C4H9N3O2 (P21/c): calculated and measured properties

Volume: expt.: 8.97 Å³/atom (298 K, diffraction); 8.59 Å³/atom (290 K, diffraction) | calculated: r2SCAN+rVV10 8.48 Å³/atom